Computed values

[MACE-MPA-0 (machine-learned potential)] L11 NiCu, -1.2% biaxial strain in the (0001) plane: atomic volume = 11.2 Å³ per atom
[BLYP] NaLaHf2O6 (space group I-42m): electron effective mass m* = 1.74 m_e
[r²SCAN] La3FeAl2O9 (space group P4/mmm), at 12 GPa: calculated band gap = 0.00 eV
[r²SCAN] CuGaCd (space group Pmmm): calculated band gap = 0.00 eV
[GGA-PBE] CaSnCd2Se4 (space group C2/m), at 12 GPa: atomic volume = 21.8 Å³ per atom
[GGA-PBEsol] In2AlGaO6 (space group R3): unit-cell edge length a = 5.209 angstrom, c-axis lattice parameter = 13.59 angstrom, mass per unit volume = 6.587 g/cm^3, mean nearest-neighbour (NN) spacing = 1.958 angstrom, smallest first-neighbour distance of aluminum = 1.893 angstrom, longest Al bond length in the first coordination shell = 1.994 angstrom
[GGA-PBE] KLaHf2O6 (space group Amm2): calculated smallest direct gap = 3.729 eV
[GGA-PBE] Si2GeO6 (space group C2), -0.8% biaxial strain in the (010) plane: longest O bond length in the first coordination shell = 1.755 angstrom, out-of-plane strain ε_⊥ for the (010) orientation = 0.292 %
[PET-OMat-S (machine-learned potential)] Ru2PtPd2Ni3 (space group Pmm2): Voigt–Reuss–Hill shear modulus = 83.14 GPa, E_VRH = 219.9 GPa, Poisson's ratio ν_H in the Hill approximation = 0.322, longitudinal wave velocity of the polycrystalline aggregate = 5.093 km s⁻¹, transverse sound velocity v_t of the polycrystalline aggregate = 2.608 km s⁻¹, Debye characteristic temperature from elastic data = 366.6 K
[MACE-MPA-0+D3(BJ) (machine-learned potential)] SnGeSe4 (space group P-421m): ΔH_f = -0.09 eV atom⁻¹
[GGA-PBE] AuGe2 (space group Fm-3m): DOS within ~0.2 eV of E_F = 0.515 states/eV per atom, average band velocity magnitude at E_F = 8.633 10⁵ m/s
[DFT-LDA] CuSnO2 (space group P4mm), -2.4% biaxial strain in the (001) plane (remark: doubtful): DOS within ~0.2 eV of E_F = 0.290 states/eV per atom
[GGA-PBEsol] PtHgO2 (space group P21/c), -1% uniaxial strain along [010]: elastic strain energy = 0.214 meV per atom, stress along the uniaxial loading direction (positive for tension) = -0.355 GPa
[HSE06@PBE] ordered W0.5Mo0.5Se2 (space group Pmma), +3% biaxial strain in the (100) plane: calculated band gap = 1.14 eV [expt.: W0.5Mo0.5Se2 (monolayer, P63/mmc): optical gap = 1.65 eV (monolayer, 12 K, photoluminescence)]
[PET-OMAD-S (machine-learned potential)] ordered Cd0.8Hg0.2S (space group P3m1): lowest optical phonon frequency at Γ (imaginary shown as negative) = 14.67 cm⁻¹
[GGA-PBEsol] MoGeSi (space group I4mm), +3% biaxial strain in the (001) plane: atomic volume = 15.1 Å³ per atom
[r²SCAN] Ta2AlC MAX phase (space group P63/mmc): ΔH_f = -0.61 eV atom⁻¹
[GGA-PBEsol] HfZrCN (space group R3m), +3% biaxial strain in the (0001) plane, other dimensions held: calculated band gap = 0.00 eV
[DFT-LDA] 3C-silicon carbide (space group F-43m), -2.4% uniaxial strain along [001]: elastic strain energy = 5.989 meV per atom, stress along the uniaxial loading direction (positive for tension) = -7.541 GPa
[GGA-PBEsol] Ta2WMo2 (space group Fmmm), +1.6% uniaxial strain along [001]: longest Mo bond length in the first coordination shell = 3.217 angstrom, average transverse strain = -0.531 %
[WC] YScAlN3 (space group Imm2) (remark: doubtful): electron effective mass m* = 0.28 m_e
[SevenNet-0+D3(BJ) (machine-learned potential)] Sr2PbZrO6 (space group Fm-3m): atomic volume = 15.0 Å³ per atom
[GGA-PBEsol] InAlSb2 (space group Cm), +1.5% biaxial strain in the (010) plane: atomic volume = 32.5 Å³ per atom
[GGA-PBE] InPt (space group Pm-3m), on the lattice of InRh: DOS within ~0.2 eV of E_F = 0.327 states/eV per atom, average band velocity magnitude at E_F = 10.69 10⁵ m/s
[GGA-PBE] PbHgSSe (space group P3m1): mass per unit volume = 6.425 g/cm^3, mean nearest-neighbour (NN) spacing = 2.733 angstrom, unit-cell edge length a = 4.444 angstrom, c-axis lattice parameter = 23.52 angstrom, average nearest-neighbor distance at the 4-coordinate Hg site = 2.703 angstrom
[GGA-PBE] GaSn2N (space group P63/mmc) (remark: doubtful: the k-mesh, or the interpolation on it, may be too coarse): DOS within ~0.2 eV of E_F = 0.392 states/eV per atom
[rev-vdW-DF2] tetragonal BaTiO3 (space group P4mm), on the lattice of PbTiO3: electron effective mass m* = 0.61 m_e [expt.: BaTiO3 (P4mm): electron mass = 6.5 m_e (n-type)]
[GGA-PBEsol] Al3InP4 (space group P-43m), -1% uniaxial strain along [001]: lowest optical phonon frequency at Γ (imaginary shown as negative) = 90.64 cm⁻¹
[PET-MAD-S 1.6 (machine-learned potential)] Cs3Rb2Cl5 (space group P4/mmm): ΔH_f = -2.24 eV atom⁻¹
[HSE06@PBE] orthorhombic silver aluminate, -2.4% biaxial strain in the (010) plane: calculated band gap = 2.30 eV [expt.: AgAlO2 (Pna21): optical gap = 2.95 eV (at an unstated temperature, on a powder)]
[GGA-PBEsol] LiCaN (space group Pnma), +1% biaxial strain in the (001) plane: atomic volume = 14.1 Å³ per atom
[PET-OMat-S+D3(BJ) (machine-learned potential)] SnSeS (space group P1), -0.5% biaxial strain in the (001) plane: atomic volume = 24.1 Å³ per atom